Calculated properties

* TaNb3C4 (space group Pm-3m, cubic): WC electronic density of states near the Fermi level (within about 0.4 eV) 0.362 states/eV per atom
* hexagonal CrSi2: SevenNet-0 (machine-learned potential) volume 11.9 Å^3/atom [measured: volume = 12.02 Å³/atom (diffraction)]